Simulation summary

r2SCAN+rVV10 gives orthorhombic CdNa2Cl4 in No. 55 a density of 3.10 g/cm^3, a decomposition energy (negative if stable) of 3 meV per atom and a cohesive energy of 3.10 eV atom⁻¹.
DFT (r2SCAN) predicts that α-Rh2As has a total magnetic moment per atom of 0.00 μB per atom.
DFT (r2SCAN) predicts that Bi2Sn3Se6 in Cmcm has a ΔHf of -0.41 eV atom⁻¹.
DFT (r2SCAN) gives orthorhombic V2Nb3GeSi2 in No. 63 a calculated bandgap of 0.00 eV.
vdW-DF3-opt2 predicts that rhombohedral BiAc2Br2 in No. 166 has a total magnetic moment per atom of 0.00 μB per atom.
DFT-PBE predicts that L10 HgPt has a volume of 18.1 Å3/atom. When HgPt (P4/mmm) is measured, the volume is 16.88 Å³/atom (diffraction).
r2SCAN+rVV10 predicts that tetragonal InRbBr2 in No. 141 has a total magnetic moment per atom of 0.00 μB per atom.
DFT (r2SCAN) predicts that the (010) surface of CaAcAgSi2 in Cmcm has an E_vac − EF of 2.15 eV.
r2SCAN+rVV10 predicts that Zr3TiAs4 in Pm-3m has a density of 6.60 g/cm^3, a decomposition energy (negative if stable) of 104 meV per atom, a cohesive energy of 5.57 eV atom⁻¹ and a DOS at EF of 0.60 per eV per atom.
r2SCAN ΔSCF with a full core hole predicts that H3CO–Si–Si(O)–Cl dimers has an O 1s CLS of -0.63 eV, a shift in 2p binding energy of the Si atom on the left of 0.67 eV and a Si 2p CLS (right atom) of 1.24 eV.
r2SCAN, averaged at 300 K gives InOCl in Pmmn a ⟨mh*⟩ of 1.79 m_e.
DFT (r2SCAN) predicts that Na3VO4 in Pnma has a total magnetic moment per atom of 0.00 μB per atom.